Computed values

| formula | space group | system | theory | remark | result | expt. |
|---|---|---|---|---|---|---|
| Ge4C | I-4m2 | - | GFN1-xTB (tight binding) | - | shear modulus (VRH average) 43.85 GPa; E_VRH 113.4 GPa; second-order elastic constant C11 163.2 GPa; second-order elastic constant C12 49.99 GPa; second-order elastic constant C13 64.76 GPa; second-order elastic constant C33 136.7 GPa | - |
| LaTaO4 | P2/c | +4.5% shear strain between [001] and [010] | PET-OMat-S (machine-learned potential) | - | strain energy E_s 5.631 meV atom⁻¹; shear stress τ 2.861 GPa | - |
| Cs2S3 | Cmc2_1 | under biaxial strain of +1% in the (010) plane | DFT-PBEsol | without LO-TO splitting | maximum zone-center phonon frequency (no LO-TO splitting) 460 cm^-1 | - |
| rutile SnO2 | - | - | DFT-PBEsol | - | K_0 182 GPa | bulk modulus 205 GPa |
| Al2SbP | P-4m2 | 67% unlike-species pairs, Pm ordering | DFT-PBEsol | - | volume per atom 25 Å^3/atom | - |
| TiTaSi2 | Cmmm | - | PET-MAD-S 1.6 (machine-learned potential) | - | E_form -0.4 eV per atom | - |
| In5AlAs6 | P-4m2 | at 6 GPa | DFT-r2SCAN | - | computed energy gap 0.9 eV | - |
| Al9PdNiEu | P-6m2 | - | SevenNet-l3i5 (machine-learned potential) | without LO-TO splitting | maximum zone-center phonon frequency (no LO-TO splitting) 462 cm^-1 | - |
| Ba2SrTi3O9 | Pmm2 | - | rigid-ion Morse (force field) | doubtful | volume per atom 13 Å^3/atom | - |
| HfNbZr2O8 | I-42m | - | DFT-r2SCAN | doubtful: it includes the strain energy of another functional's geometry | E_form -3.4 eV per atom | - |
| B2 TiNi | - | - | SevenNet-0 (machine-learned potential) | - | E_form -0.4 eV per atom | formation enthalpy -62.19 kJ/mol (solution calorimetry in liquid Al) |
| Sn2GeSi2 | R3m | - | DFT (LDA) | - | computed energy gap 0.0 eV | - |
| Ta | Im-3m | - | SCAN | - | DOS within ~0.2 eV of E_F 1.281 states/eV per atom; average Fermi velocity 6.338 10⁵ m/s | - |
| SnSiO4 | P-3m1 | - | rigid-ion Morse (force field) | - | second-order elastic constant C44 18.09 GPa; VRH Poisson's ratio 0.367; aggregate compressional wave velocity V_P 6.985 km s⁻¹; aggregate shear-wave velocity V_S 3.198 km s⁻¹; elastic Debye temperature θ_D 381.3 K | - |
| TiC2O6 | C222 | - | DFT-PBE | - | E_form -1.5 eV per atom | - |
| VP2 | C2/m | - | MS2 | doubtful: it includes the strain energy of another functional's geometry | E_form -0.6 eV per atom | - |
| Sn2Ag3Cu3 | P4mm | - | DFT-PBE | - | DOS within ~0.2 eV of E_F 0.298 states/eV per atom | - |
| Pt | Fm-3m | - | DFT-r2SCAN | - | second-order elastic constant C44 63.10 GPa | C44 76.5 GPa (fcc) |
| Bi3GaIn2S9 | - | 2D form | DFT-PBE | - | computed energy gap 1.3 eV | - |
| Fe2V2O3F9 | P1 | - | PBE+U | - | volume per atom 14 Å^3/atom | - |
| NbVO4 | Cmmm | - | DFT-HSE06 | - | magnetization M 0.3 μB/atom | - |
| AlYN2 | P4/mmm | - | SCAN | - | computed lowest direct band-gap energy E_dir 0.845 eV | - |
| CsCuCl2 | Cmcm | - | DFT-r2SCAN | - | m_e* 0.37 m_0 | - |
| CoNi2Si6 | I4/mmm | +2.25% shear strain between [001] and [100] | DFT-PBE | - | DOS within ~0.2 eV of E_F 0.173 states/eV per atom; strain energy E_s 2.058 meV atom⁻¹; shear stress τ 2.225 GPa | - |
| W2SeTe3 | P3m1 | under biaxial strain of -1.6% in the (0001) plane | PBE+D3(BJ) | - | out-of-plane strain normal to (0001) 0.690 % | - |
| Al2RhFe | Fm-3m | - | PET-OMat-S (machine-learned potential) | - | K_0 188 GPa | - |
| MoWS4 | P-6m2 | under biaxial strain of -1.5% in the (0001) plane | GFN1-xTB (tight binding) | doubtful: it relaxed to a cell whose proportions differ from the given one's by over 8% | strain energy E_s 5.366 meV atom⁻¹; mean in-plane stress (negative in compression) -3.394 GPa | - |
| WSn2 | P6222 | - | DFT-r2SCAN | - | computed energy gap 0.2 eV | - |
| Zn2MgO3 | Imm2 | +2.4% uniaxial deformation along [001] | vdW-DF2 | - | computed lowest direct band-gap energy E_dir 1.545 eV | Zn2MgO3 (alloy, P63mc): band gap 3.99 eV (film, optical transmission) |
| MoW2Si6 | C222 | under biaxial strain of +3% in the (001) plane | DFT-PBE | - | volume per atom 14 Å^3/atom | - |
| NbSi7C8 | P3m1 | under biaxial strain of +3% in the (0001) plane | DFT-PBEsol | doubtful: the average over energy may be far from the value at the Fermi level itself, and can even change the other way | DOS within ~0.4 eV of E_F 0.125 states/eV per atom | - |
| Fe4Co3Ni | Cmmm | -0.75% uniaxial strain along [010] | DFT-PBE | - | DOS within ~0.2 eV of E_F 1.014 states/eV per atom; spin polarization near E_F -70.63 %; maximum spin magnetic moment on a single atom 2.756 Bohr magnetons; strain energy E_s 0.192 meV atom⁻¹; σ (uniaxial, tension positive) -0.614 GPa | - |